DFT-HSE06 run on Rb2MgPo2 (space group Ibam) finished: theoretical lowest direct band-gap energy E_dir = 2.332 eV
r²SCAN-L run on Ba3ZrTi2O9 (space group Amm2) finished: theoretical lowest direct band-gap energy E_dir = 2.329 eV
DFT-PBEsol run on CaMgHg2Zn3S7 (space group Cm), external pressure of 1 GPa finished: theoretical lowest direct band-gap energy E_dir = 1.338 eV
DFT-HSE06 run on CuCdHgGaS4 (space group I-4) finished: theoretical lowest direct band-gap energy E_dir = 1.508 eV
DD-r²SCANH run on SiCl3 (space group R-3), shear strain of +0.75% between the [1-100] and [11-20] directions finished: theoretical lowest direct band-gap energy E_dir = 8.726 eV
WC run on HfSeTe (space group I2_12_12_1) finished: theoretical lowest direct band-gap energy E_dir = 1.681 eV
MS1 run on Mg3Hg2Se5 (space group I-4m2) finished: theoretical lowest direct band-gap energy E_dir = 0.864 eV
SCAN run on C5H5Br5 (space group P2_1/c), external pressure of 8 GPa finished: theoretical lowest direct band-gap energy E_dir = 3.692 eV
DFT-HSE06 run on CuAu-type copper indium disulfide, +0.8% equibiaxial strain in (001) finished: theoretical lowest direct band-gap energy E_dir = 1.188 eV, median optical excitation energy = 6.415 eV, strain energy per atom = 0.492 meV per atom, average in-plane stress (σ_xx + σ_yy)/2 (tensile > 0) = 0.649 GPa [experiment: unstrained CuInS2 (chalcopyrite, I-42d): band gap 1.53 eV (single crystal, 300 K, spectroscopic ellipsometry)]
DFT-HSE06 run on Pb3Zn4Te7 (space group Cm) finished: theoretical lowest direct band-gap energy E_dir = 1.575 eV
evGW@r²SCAN run on Bi4Te4SeS (space group P2/m), -2.25% [010] uniaxial strain, lateral dimensions fixed finished: theoretical lowest direct band-gap energy E_dir = 0.693 eV
B3LYP run on carbon diselenide (space group P4_2/mnm) finished: theoretical lowest direct band-gap energy E_dir = 3.333 eV
HSE06+D3 run on HfTe2I2 (space group P-1) finished: theoretical lowest direct band-gap energy E_dir = 1.619 eV
HSEsol run on ordered Cs1.5Rb1.5Bi (space group P3m1) finished: theoretical lowest direct band-gap energy E_dir = 0.406 eV
HSE06+D3 run on C14H12O8S4 (space group P-1), +2% biaxial strain in the (001) plane, other dimensions held finished: theoretical lowest direct band-gap energy E_dir = 1.831 eV
DFT (LDA) run on C16H6S6 (space group C2/c) finished: theoretical lowest direct band-gap energy E_dir = 1.766 eV
DSH run on HfH2Se2 (space group C2/m) finished: theoretical lowest direct band-gap energy E_dir = 2.472 eV
HSE06+D3 run on C2H3InClN (space group P2_1/m), external pressure of 0.5 GPa finished: theoretical lowest direct band-gap energy E_dir = 1.376 eV, orientationally averaged effective hole mass (harmonic average) = 0.222 m0
DFT-HSE06 run on SrCaMg4Al4N8 (space group P1), +1.5% equibiaxial strain in (001) finished: theoretical lowest direct band-gap energy E_dir = 3.580 eV, strain energy per atom = 4.503 meV per atom, average in-plane stress (σ_xx + σ_yy)/2 (tensile > 0) = 4.032 GPa
DFT-r2SCAN run on SrCdW2O8 (space group I-4) finished: theoretical lowest direct band-gap energy E_dir = 3.527 eV
DFT-r2SCAN run on Rb2LiSbF6 (space group Fm-3m) finished: theoretical lowest direct band-gap energy E_dir = 4.929 eV
DFT-HSE06 run on Cu2ZnSiS2Te2 (space group C2) finished: theoretical lowest direct band-gap energy E_dir = 1.803 eV, median optical excitation energy = 5.466 eV
evGW@r²SCAN run on cubic tripotassium hexafluoroaluminate, -1% equibiaxial strain in (001) finished: theoretical lowest direct band-gap energy E_dir = 11.94 eV
MS1 run on SbN9 (space group R-3), at 2 GPa finished: theoretical lowest direct band-gap energy E_dir = 2.876 eV
rVV10 run on C14H4S12 (space group P-1) finished: theoretical lowest direct band-gap energy E_dir = 0.983 eV
DFT-HSE06 run on Y2HfN2S2 (space group I4/mmm) finished: theoretical lowest direct band-gap energy E_dir = 1.694 eV
HSE12s run on Cu4Hg2SiGeS8 (space group Amm2) finished: theoretical lowest direct band-gap energy E_dir = 1.539 eV
TPSS run on Rb2Au2SeS5 (space group C2) finished: theoretical lowest direct band-gap energy E_dir = 2.115 eV
DFT (LDA) run on SrPbMo2O8 (space group I-4) finished: theoretical lowest direct band-gap energy E_dir = 3.480 eV
TASK run on GaSeS (space group Pmna) finished: theoretical lowest direct band-gap energy E_dir = 2.870 eV
DSH run on magnesium ditantalate (space group P4_2/mnm) finished: theoretical lowest direct band-gap energy E_dir = 5.377 eV [experiment: optical gap 4.28 eV (at an unstated temperature, from the absorption edge in transmission, on a single crystal)]
OFR2 run on Hf2Ni2AlAs (space group I-42d) finished: theoretical lowest direct band-gap energy E_dir = 0.603 eV